Calculated properties

Q: What does DFT-HSE06 give for ZrTe [P6<sub>3</sub>mc, #186] (remark: doubtful: the gap is so narrow that the bands may be crossed or inverted)?
A: The computed band gap is 0.12 eV.

Task: estimate the DFT-PBEsol result for Hf2Zr2TiO10 [R3m].
Answer: V/N 10.4 Å³ per atom

Q: What does mBEEF give for LaY<sub>2</sub>B<sub>6</sub> [R-3m, #166] (+3% biaxial strain in the (0001) plane)?
A: The density of states within about 0.2 eV of the Fermi energy is 0.411 states/eV per atom, the strain energy E<sub>s</sub> is 13.88 meV atom⁻¹ and the mean biaxial stress (tension positive) is 4.856 GPa.

Q: What does DFT-r2SCAN give for Si<sub>3</sub>Ge<sub>6</sub>C [R3m, #160] (+2% uniaxial strain along [0001], other dimensions held)?
A: The avg. NN distance r<sub>NN</sub> is 2.283 Å, the shortest bond length from Ge to its first coordination sphere is 2.292 Å and the d<sub>max</sub> from Ge to its first coordination shell is 2.500 Å.

Task: estimate the DFT-HSE06 result for Cu4P2O9 [Pnma].
Answer: computed band gap 3.50 eV

Task: estimate the HSE06+D3 result for CS<sub>14</sub> [R-3m, #166].
Answer: computed direct gap E<sub>g</sub>,dir 3.776 eV and hole conductivity effective mass (directional harmonic mean) 2.893 m₀

Task: estimate the CAM-B3LYP result for C<sub>3</sub>H<sub>3</sub>N<sub>7</sub>O<sub>3</sub> [P-1, #2] (+1.6% biaxial strain in the (100) plane).
Answer: computed direct gap E<sub>g</sub>,dir 7.538 eV

Task: estimate the DFT-r2SCAN result for Ir<sub>7</sub>Al<sub>3</sub> [C2/m, #12].
Answer: V/N 14.0 Å³ per atom

Task: estimate the vdW-DF result for In<sub>5</sub>N<sub>4</sub>Sb [R3m, #160].
Answer: density of states within about 0.2 eV of the Fermi energy 0.127 states/eV per atom

Task: estimate the PBEsol+D3 result for Ga<sub>2</sub>Au<sub>2</sub>Sn [P3m1, #156].
Answer: density of states within about 0.2 eV of the Fermi energy 0.426 states/eV per atom

Q: What does WC give for BaNa<sub>6</sub>P [R-3m, #166]?
A: The V/N is 38.1 Å³ per atom.

Q: What does MACE-MPA-0 (machine-learned potential) give for Pb7Se3Te4 [R-3m] (R-3m order with 43% unlike pairs)?
A: The bulk elastic modulus is 41 GPa.

Task: estimate the mTASK result for K<sub>2</sub>SnSeTe [P2<sub>1</sub>/m, #11].
Answer: index of refraction n for 589 nm light 3.160, optical extinction coefficient at a wavelength of 589 nm 1.083, index of refraction n for 193 nm light 1.648 and optical extinction coefficient at a wavelength of 193 nm 1.132

Q: What does DFT-r2SCAN give for Cu<sub>4</sub>CoSn<sub>2</sub>S<sub>7</sub> [C2, #5] (remark: not the ground state)?
A: The net magnetic moment μ is 0.21 Bohr magnetons per atom.

Task: estimate the DFT-HSE06 result for GdScCu<sub>4</sub> [Pnnm, #58].
Answer: net magnetic moment μ 1.24 Bohr magnetons per atom

Task: estimate the DFT-HSE06 result for Cu<sub>4</sub>NiAl<sub>5</sub> [P4/mmm, #123].
Answer: bulk elastic modulus 129 GPa

Task: estimate the BEEF-vdW result for Zr<sub>2</sub>TiVS<sub>8</sub> [P-3m1, #164] (at 4 GPa).
Answer: V/N 19.4 Å³ per atom

Q: What does TM give for GeSiO3 [Pm-3m]?
A: The lowest photon energy hν with α ≥ 10 μm⁻¹ is 3.428 eV, the spectral reflectance at 589 nm is 23.36 %, the index of refraction n for 589 nm light is 2.871, the optical extinction coefficient at a wavelength of 589 nm is 0.000, the index of refraction n for 193 nm light is 1.856 and the optical extinction coefficient at a wavelength of 193 nm is 1.675.

Q: What does DFT-PBEsol give for Tl<sub>2</sub>LiGaF<sub>6</sub> [Fm-3m, #225]?
A: The mass density is 7.261 g cm⁻³, the avg. NN distance r<sub>NN</sub> is 2.142 Å, the lattice parameter a is 8.185 Å and the mean distance between the thallium site and the 12 closest atoms is 2.896 Å.

Q: What does DFT-PBEsol give for CrOs<sub>3</sub> [Pmmn, #59]?
A: The density of states within about 0.2 eV of the Fermi energy is 0.790 states/eV per atom.

Q: What does DFT-r2SCAN give for ordered TiIn<sub>0.8</sub>Al<sub>0.2</sub> [P4/mmm, #123]?
A: The density of states within about 0.2 eV of the Fermi energy is 0.764 states/eV per atom.

Q: What does vdW-DF-C09 give for Zr<sub>4</sub>NbC<sub>4</sub> [I4/m, #87]?
A: The V/N is 13.8 Å³ per atom.

Q: What does rMS-RPBEl give for PtPd<sub>2</sub>Tl [P4/mmm, #123]?
A: The V/N is 16.5 Å³ per atom.

Task: estimate the DFT-r2SCAN result for CrCo<sub>4</sub>Rh<sub>2</sub>Pd [P-4m2, #115] (on the lattice of CrIr4Rh2Pd).
Answer: computed band gap 0.00 eV

Task: estimate the mBJ result for Pb<sub>2</sub>ZrTiO<sub>6</sub> [P4/mmm, #123].
Answer: lowest photon energy hν with α ≥ 10 μm⁻¹ 3.806 eV, spectral reflectance at 589 nm 18.88 %, index of refraction n for 589 nm light 2.536, optical extinction coefficient at a wavelength of 589 nm 0.000, index of refraction n for 193 nm light 2.498 and optical extinction coefficient at a wavelength of 193 nm 1.538
Measurements on PbZr0.5Ti0.5O3 (alloy, P4mm) find a refractive index of 2.54 (film, ellipsometry at 633 nm).

Q: What does r2SCAN+D3(BJ) give for C<sub>6</sub>H<sub>6</sub>S<sub>6</sub> [P2<sub>1</sub>/c, #14]?
A: The V/N is 13.3 Å³ per atom.
As measured, C6H6S6 (P21/c) has a volume of 13.81 Å³/atom (293 K, diffraction).

Task: estimate the SevenNet-l3i5 (machine-learned potential) result for MnCr5 [Cmmm].
Answer: arithmetic mean of the Voigt and Reuss shear moduli 77.15 GPa, aggregate Young's modulus Y (VRH) 207.3 GPa, Voigt-Reuss-Hill Poisson ratio ν<sub>VRH</sub> 0.343, v<sub>L</sub> (polycrystal) 6.513 km s⁻¹, speed of sound (shear waves, polycrystal) 3.182 km s⁻¹ and elastic Debye temperature θ<sub>D</sub> 472.3 K

Q: What does GW (G0W0 from HSE06) give for Ag<sub>2</sub>CdGeTe<sub>3</sub>Se [Cm, #8]?
A: The computed direct gap E<sub>g</sub>,dir is 0.661 eV.

Q: What does optPBE-vdW give for ZrWSnS<sub>6</sub> [P3m1, #156] (remark: doubtful: it includes the strain energy of another functional's geometry)?
A: The formation energy from the elements is -0.89 eV atom⁻¹.

Q: What does MACE-MPA-0 (machine-learned potential) give for cubic CaTiO3 [Pm-3m]?
A: The V/N is 11.8 Å³ per atom.
Experimentally, CaTiO3 (Pnma) has a volume of 11.18 Å³/atom (diffraction).

Task: estimate the DFT-r2SCAN result for 51R-SiC (+3.6% uniaxial strain along [0001]) (remark: doubtful: the result may have an error that comes from the set-up or the analysis).
Answer: CBM effective mass 0.60 m₀
When unstrained SiC (α, P63mc) is measured, the electron mass is 0.6 m_e (averaged effective mass).

Task: estimate the r2SCAN0 result for LiZn<sub>2</sub>ScO<sub>4</sub> [I-42m, #121] (on the lattice of LiZn2GaO4).
Answer: computed direct gap E<sub>g</sub>,dir 5.764 eV